{"compound": "cubic InPb", "space_group": "Pm-3m", "method": "PW91", "cell volume per atom [Å^3/atom]": 30}
{"compound": "trigonal Cd2Zn2Se2TeS", "space_group": "P3m1", "system": "in the Hg2Zn2Se2TeS lattice", "method": "DFT-LDA", "computed bandgap [eV]": 0.0}
{"compound": "trigonal CaHgZn2S4", "space_group": "P3m1", "method": "DFT (PBE)", "softest optical mode frequency at q = 0 (negative if unstable) [cm⁻¹]": 12.30}
{"compound": "BaCoOSe", "space_group": "Cmcm", "system": "+2.4% biaxial strain in the (001) plane, other dimensions held", "method": "DFT (PBEsol)", "net magnetic moment μ [μB/atom]": 0.7}
{"compound": "orthorhombic LaLuAl2O6", "space_group": "Pmma", "system": "ordered Pmma structure with 33% unlike-atom pairs", "method": "DFT (PBE)", "ρ_calc [g/cm3]": 7.247, "avg. NN distance rNN [Å]": 1.982, "cell parameter a [Å]": 5.297, "cell parameter along the b axis [Å]": 7.572, "lattice constant c [Å]": 5.300}
{"compound": "C15 Au2Na", "method": "DFT (PBEsol)", "ρ_calc [g/cm3]": 11.49, "avg. NN distance rNN [Å]": 2.932, "cell parameter a [Å]": 7.841, "mean distance between the sodium site and the 16 closest atoms [Å]": 3.287, "experiment": "a = 7.81 Å (Cu2Mg type (C15))"}
{"compound": "Al2SeS", "system": "ultrathin sheet", "method": "SevenNet-l3i5+D3(BJ) (machine-learned potential)", "softest optical mode frequency at q = 0 (negative if unstable) [cm⁻¹]": 56.45}
{"compound": "Ru3NiCuAl3", "space_group": "Amm2", "system": "+0.5% biaxial strain in the (001) plane", "method": "r2SCAN meta-GGA", "computed bandgap [eV]": 0.0}
{"compound": "GeSi7", "space_group": "P-43m", "method": "PET-OMAD-S (machine-learned potential)", "remark": "without LO-TO splitting", "top zone-centre optical mode [cm⁻¹]": 495}
{"compound": "Na12Au2CuAgO8", "space_group": "Amm2", "system": "-1% biaxial strain in the (001) plane", "method": "HSEsol", "computed minimum direct band gap [eV]": 2.959}
{"compound": "tetragonal PbVO2S", "space_group": "P4/mmm", "system": "9 GPa", "method": "r2SCAN meta-GGA", "DOS within ~0.2 eV of EF [states/eV per atom]": 0.255, "DOS spin polarization near EF [%]": 84.61, "maximum spin magnetic moment on a single atom [μ_B]": 1.136}
{"compound": "LiVO2", "space_group": "I41/amd", "system": "+2.4% uniaxial strain along [110]", "method": "DFT-LDA", "net magnetic moment μ [μB/atom]": 0.0}
{"compound": "InSc3O6", "space_group": "R-3", "method": "r2SCAN+D3(BJ)-ATM", "cell volume per atom [Å^3/atom]": 12}
{"compound": "Ga5AlN6", "space_group": "R3", "method": "DFT (PBEsol)", "remark": "without LO-TO splitting", "top zone-centre optical mode [cm⁻¹]": 686}
{"compound": "hexagonal PbCaO2", "space_group": "P-6m2", "method": "DFT (PBE)", "second-order elastic constant C13 [GPa]": 43.58, "second-order elastic constant C33 [GPa]": 229.0, "second-order elastic constant C44 [GPa]": 24.98}
{"compound": "trigonal Sn3SiSe8", "space_group": "P-3m1", "method": "PBE+D3(BJ)", "cell volume per atom [Å^3/atom]": 24}
{"compound": "cubic Sr2FeSO6", "space_group": "Fm-3m", "method": "DFT (PBEsol)", "cell volume per atom [Å^3/atom]": 11}
{"compound": "HfZrTiSe6", "system": "ultrathin sheet", "method": "DFT (PBEsol)", "remark": "doubtful: the gap is so narrow that the bands may be crossed or inverted", "computed bandgap [eV]": 0.1}
{"compound": "monoclinic Zr3Ti3C2N4", "space_group": "Cm", "system": "ε_[010] = +3%, uniaxial", "method": "DFT (PBEsol)", "cell volume per atom [Å^3/atom]": 11}
{"compound": "cubic MnGa4", "space_group": "Im-3m", "system": "(001) in-plane biaxial strain of +3.6%", "method": "DFT (PBEsol)", "cell volume per atom [Å^3/atom]": 18}
{"compound": "hexagonal Ge3C", "space_group": "P63mc", "method": "MS2", "DOS within ~0.2 eV of EF [states/eV per atom]": 0.139}
{"compound": "tetragonal La2Ba2CuO6", "space_group": "I4/mmm", "method": "LDA+U", "remark": "doubtful", "DOS within ~0.4 eV of EF [states/eV per atom]": 0.097}
{"compound": "hexagonal InTe", "space_group": "P63/mmc", "method": "PBE+D3(BJ)", "θD^el [K]": 202.1, "experiment": "InTe (I4/mcm): Debye temperature = 169 K (single crystal, calorimetric, T^3 term of the specific heat)"}
{"compound": "orthorhombic Eu2RuIrGe2", "space_group": "Pmc21", "method": "PBE+U", "cell parameter a [Å]": 4.514, "cell parameter along the b axis [Å]": 7.165, "lattice constant c [Å]": 7.572}